DFT results

r2SCAN meta-GGA predicts that Mg6S5Se (space group C2/m) has a formation energy of -1.64 eV/atom.

HLE16 predicts that delafossite silver aluminum oxide (space group R-3m) (+1.5% uniaxial strain along [11-20]) has a median of the energy distribution of optical transitions of 6.660 eV.

vdW-DF-cx gives HfZrMoTiO8 (space group P222) (+1.6% uniaxial strain along [010]) (remark: doubtful: the gap is so narrow that the bands may be crossed or inverted) a computed Eg of 0.08 eV.

BEEF-vdW gives Nb3SnO6 (space group P6322) an average volume per atom of 14.5 Å³/atom.

DFT-LDA predicts that CuSe (copper monoselenide) (space group I4/m) has an average volume per atom of 18.9 Å³/atom. Measurements on CuSe (P63/mmc) find a volume of 19.31 Å³/atom (diffraction).

rVV10 gives SiHBr3 (space group P63) (remark: without LO-TO splitting) a highest phonon wavenumber at q = 0 (without LO–TO splitting) of 2241 cm-1.

DFT-LDA gives CoWAs2 (space group P63/mmc) a formation energy of -0.12 eV/atom.

HSE06 hybrid DFT predicts that CaCu2O3 (space group Pmmn) (-0.5% biaxial strain in the (001) plane) has a computed Eg of 0.00 eV.

SCAN gives Mg2Sc2O5 (space group P63/mmc) an electron effective mass of 0.78 m_0.

DFT-LDA gives Ag2CdSiSeTe3 (space group P1) (P1 order with 42% unlike pairs) (remark: doubtful: it includes the strain energy of another functional's geometry) a relative energy taking the Cm atomic ordering with 50% unlike-species pairs as zero of 2.360 meV per atom.

B3PW91 predicts that RhBiSe (space group P213) has a computed Eg of 1.36 eV.

vdW-DF3-opt1 gives Y2Cr2C3 (space group C2/m) an average DOS within approximately ±0.2 eV of the Fermi level of 0.662 states/eV per atom.

HSE06 hybrid DFT gives ScAu2O4 (space group I41/a) a computed Eg of 0.00 eV.

DFT (PBEsol) predicts that L10 PtCo (remark: not the ground state) has an average volume per atom of 12.8 Å³/atom. Measurements on it find a volume of 13.34 Å³/atom (diffraction).

HSE06+BSE gives Zr2SiGeO8 (space group I-4m2) a binding energy of the first direct exciton of 0.989 eV, an EX (lowest bright state) of 5.751 eV, an energy at which optical absorption first reaches 10 per micrometre of 5.643 eV, an optical reflectivity at a wavelength of 589 nm of 11.33 % and a refractive index at 589 nm of 2.015.

HSE06+D3 predicts that C10H7N3 (space group P-1) has a cell parameter a of 6.567 angstrom, a b lattice parameter of 7.086 angstrom, a c of 9.365 angstrom, a calculated density of 1.364 g/cm³ and an avg. NN distance rNN of 1.147 angstrom.